HSE run on orthorhombic Ca2PdCuAl4 (space group Amm2), (010) slab, film 6.2 angstroms in thickness finished: electron work function = 3.53 eV
SCAN run on cubic YSc3Rh4Te4 (space group P-43m) finished: hole eff. mass (directional harmonic avg.) = 0.167 mₑ
PET-OMat-S (machine-learned potential) run on rhombohedral Co3Pd3Ni (space group R3m) finished: polycrystalline shear modulus in the Voigt-Reuss-Hill approximation = 73.01 GPa, Young's modulus (Voigt–Reuss–Hill average) = 193.4 GPa, stiffness matrix element C11 = 306.8 GPa, stiffness matrix element C12 = 136.6 GPa, stiffness matrix element C13 = 112.6 GPa, stiffness matrix element C33 = 315.1 GPa
HSE run on monoclinic Sr2CuP2O8 (space group C2/m) (remark: not the ground state) finished: calculated band-gap energy = 3.67 eV
HSE run on stephanite (Ag5SbS4), Ti-for-Sb substitution (Ti_Sb), substitution level 1/4 finished: lattice constant a = 7.707 Å, lattice parameter b = 12.64 Å, lattice parameter c = 9.070 Å, average distance from the impurity site to the 3 nearest atoms = 2.273 Å, relative change in mean atomic volume = 0.769 %
r²SCAN run on orthorhombic CuGa2AsSe2 (space group Cmc2_1), (100) slab, film 11.9 angstroms in thickness finished: calculated band-gap energy = 0.82 eV
SCAN+rVV10 run on hexagonal CrRh2 (space group P6_3/mmc), (0001) slab, film 19.1 angstroms in thickness (remark: doubtful: it includes the strain energy of another functional's geometry) finished: surface energy per unit area = 1.78 J/m2
PBEsol+U run on alpha-NiMoO4 (space group C2/m) finished: maximum atom-resolved spin moment = 1.645 Bohr magnetons [experiment: ordered moment = 1.45 μB (for Ni, 1.5 K, neutron powder diffraction)]
DD-RSH-CAM run on wurtzite CdSe (space group P6_3mc), Ti-for-Cd substitution (Ti_Cd), doped with 12.5% titanium finished: net spin magnetic moment per cell = 2 Bohr magnetons, maximum atom-resolved spin moment = 1.644 Bohr magnetons
GGA-PBEsol run on IrRh2Co2Ni3 (space group Fmmm) finished: DOS within ~0.4 eV of EF = 1.421 states/eV per atom, electron spin polarization in an energy window around EF = -27.43 %, maximum atom-resolved spin moment = 1.542 Bohr magnetons, mixing enthalpy with respect to I4/mmm IrRh2Ni5 and I4/mmm IrRh2Co5 = -3.796 meV per atom
r2SCAN+D3(BJ) run on chalcopyrite AgInS2, Y-for-Ag substitution (Y_Ag), substitution level 1/8 finished: energy of substitution = -1.54 eV
GGA-PBEsol run on tetragonal Rh4Pt5Zn (space group P4/mmm), (110) slab, film 7.7 angstroms in thickness finished: DOS within ~0.2 eV of EF = 1.539 states/eV per atom
GGA-PBEsol run on monoclinic TiNbSi4 (space group C2/m), (001) slab, film 7.2 angstroms in thickness finished: surface energy per unit area = 1.81 J/m2
MACE-MPA-0 (machine-learned potential) run on orthorhombic Mg5Rh6Sn (space group Cmmm), (010) slab, film 19.7 angstroms in thickness finished: surface energy per unit area = 1.49 J/m2
r²SCAN run on HP2-SiS2 (space group P2_1/c), Cu-for-Si substitution (Cu_Si) (site 2 of 3), substitution level 1/12 finished: lattice constant a = 7.398 Å, lattice parameter b = 7.589 Å, lattice parameter c = 14.94 Å, average distance from the impurity site to the 4 nearest atoms = 2.232 Å, relative change in mean atomic volume = -0.041 %
r2SCAN+D3(BJ)-ATM run on monoclinic Ag2InSe2S (space group Cc), (010) slab, film 18.7 angstroms in thickness (remark: doubtful: it includes the strain energy of another functional's geometry) finished: surface energy per unit area = 0.52 J/m2